* Ti₃Ta₃C₄N₂ (P4mm): SG4 formation enthalpy -1.07 eV per atom
* beta-krypton difluoride, at a pressure of 0.5 GPa: rVV10 theoretical minimum vertical band gap 2.428 eV
* RuWO5 (I4mm): optB88-vdW+U magnetic moment per atom 0.14 μB per atom
* Na₂Al₂SeS₃ (P1): HSE06 hybrid DFT theoretical energy gap 4.23 eV
* MnAl (manganese aluminum) (Pm-3m), biaxial ε∥ = +1%, (111) plane: HSE06 hybrid DFT (remark: without LO-TO splitting) highest-frequency Γ mode without LO–TO splitting 285 cm^-1
* TiIr (Cmcm), in the VIr lattice: PBEsol+DMFT largest long-lived d-shell local moment in the paramagnetic state 0.186 μB, largest instantaneous d-shell moment m_inst 1.597 μB, mass enhancement factor 1.134
* HfSeS (P2/m): rVV10 (remark: doubtful: two programs disagree under rVV10) average lattice thermal conductivity at 300 K 6.389 W/m·K, mean phonon thermal conductivity κph at 300 K, excluding phonon-isotope scattering 6.427 W/m·K
* TiIrSi₂ (Pmn2₁): rSCAN DOS within ~0.2 eV of EF 0.473 states/eV per atom
* NbW (Cmmm): vdW-DF-cx V/N 16.5 Å³ per atom
* Ti₆RuTe₂ (P-62m): PET-OMat-S (machine-learned potential) second-order elastic constant C44 45.33 GPa, Poisson's ratio from the Hill-averaged bulk and shear moduli 0.360, isotropic aggregate VP 4.915 km/s, polycrystalline transverse sound velocity 2.300 km/s, elastic Debye temperature θD 294.1 K
* chalcopyrite copper aluminum telluride, biaxial ε∥ = +1.5%, (100) plane: HSE06 hybrid DFT lowest Γ-point phonon frequency excluding acoustic modes (imaginary reported as negative) 59.46 cm^-1
* 9R-barium ruthenate (R-3m), uniaxial strain ∥ [0001]: +0.8%: r2SCAN meta-GGA V/N 13.8 Å³ per atom; vs measured: unstrained BaRuO3 (R-3m): volume 13.78 Å³/atom (diffraction)